DFT results

| Formula | Space group | expt. | Theory | Remark | Result |
|---|---|---|---|---|---|
| zinc-blende mercury selenide | #216 | shear modulus 14.8 GPa (isotropic average of measured elastic constants), C11 69 GPa (0 K, 10 MHz ultrasonic pulse-echo), C12 51.9 GPa, C44 22 GPa (single crystal, 298 K) | PBEsol | - | modulus of rigidity (Hill average) 14.05 GPa; polycrystalline Young's modulus (Hill) 38.65 GPa; elastic stiffness constant C11 61.19 GPa; elastic stiffness constant C12 46.88 GPa; elastic stiffness constant C44 22.03 GPa |
| CaPtZnGa | R3m | - | PET-OMAD-S (machine-learned potential) | - | modulus of rigidity (Hill average) 26.52 GPa; polycrystalline Young's modulus (Hill) 69.94 GPa; elastic stiffness constant C11 147.7 GPa; elastic stiffness constant C12 92.61 GPa; elastic stiffness constant C13 28.73 GPa; elastic stiffness constant C33 66.03 GPa |
| InAlO3 | R-3c | - | SevenNet-l3i5 (machine-learned potential) | - | modulus of rigidity (Hill average) 60.89 GPa; polycrystalline Young's modulus (Hill) 163.3 GPa; elastic stiffness constant C11 290.0 GPa; elastic stiffness constant C12 224.1 GPa; elastic stiffness constant C13 69.58 GPa; elastic stiffness constant C33 270.8 GPa |
| Hf2GeSiTe2 | #115 | - | PET-MAD-S 1.6 (machine-learned potential) | doubtful: it relaxed to a cell whose proportions differ from the given one's by over 8% | modulus of rigidity (Hill average) 34.00 GPa; polycrystalline Young's modulus (Hill) 78.99 GPa; elastic stiffness constant C11 159.8 GPa; elastic stiffness constant C12 39.32 GPa; elastic stiffness constant C13 15.42 GPa; elastic stiffness constant C33 24.93 GPa |